DFT results

| Compound | Symmetry | System | measured | Theory | Remark | Result |
|---|---|---|---|---|---|---|
| Mn3S2Se | #119 | - | - | PBE | not the ground state; doubtful | density of states N(E) averaged over approximately EF ± 0.2 eV 0.283 states/eV per atom; spin polarization ratio near the Fermi energy -27.83 % |
| AgPt intermetallic | #156 | - | - | PBEsol | - | density of states N(E) averaged over approximately EF ± 0.2 eV 0.712 states/eV per atom; Fermi-surface average of vF 4.886 10⁵ m/s |
| In2GaSb3 | P3m1 | - | - | r2SCAN+D4 | - | density of states N(E) averaged over approximately EF ± 0.2 eV 0.022 states/eV per atom |
| tungsten molybdenum nitride WMoN2 | #187 | - | - | PW91 | - | density of states N(E) averaged over approximately EF ± 0.2 eV 0.548 states/eV per atom; Fermi-surface average of vF 6.128 10⁵ m/s |
| Ag4CuAl5 intermetallic | #187 | under 4.5 GPa | - | PBEsol | - | density of states N(E) averaged over approximately EF ± 0.2 eV 0.244 states/eV per atom |
| TaAl intermetallic | #187 | - | - | AM05 | - | density of states N(E) averaged over approximately EF ± 0.2 eV 0.484 states/eV per atom; Fermi-surface average of vF 5.967 10⁵ m/s |
| Nb2WMo intermetallic | #10 | - | - | r2SCAN | - | density of states N(E) averaged over approximately EF ± 0.2 eV 0.618 states/eV per atom; Fermi-surface average of vF 6.362 10⁵ m/s |
| manganese iron aluminum antimonide MnFeAlSb | #4 | uniaxial strain ∥ [001]: +3% | - | PBE | - | density of states N(E) averaged over approximately EF ± 0.2 eV 0.794 states/eV per atom; spin polarization ratio near the Fermi energy -47.00 %; maximum spin magnetic moment on a single atom 2.492 μ_B; strain energy per atom 5.668 meV atom⁻¹; uniaxial tensile stress (negative in compression) 3.910 GPa |
| TaNb3CN3 | #25 | uniaxial strain ∥ [001]: -0.5% | - | PBEsol | - | density of states N(E) averaged over approximately EF ± 0.2 eV 0.369 states/eV per atom; strain energy per atom 0.381 meV atom⁻¹; uniaxial tensile stress (negative in compression) -2.388 GPa |
| copper indium oxide CuInO2 | #123 | under 12 GPa | - | revTPSS | - | density of states N(E) averaged over approximately EF ± 0.2 eV 0.260 states/eV per atom; Fermi-surface average of vF 6.243 10⁵ m/s |
| Mo6BC3 | #38 | - | - | BLYP | - | density of states N(E) averaged over approximately EF ± 0.2 eV 0.573 states/eV per atom |
| chromium nickel arsenide CrNiAs | #189 | strained +6.75% in shear between [11-20] and [1-100] | unstrained CrNiAs (P-62m): ordered moment = 1.25 μB (powder, for Cr, neutron diffraction) | PBE | - | density of states N(E) averaged over approximately EF ± 0.2 eV 0.511 states/eV per atom; spin polarization ratio near the Fermi energy 42.42 %; maximum spin magnetic moment on a single atom 2.643 μ_B |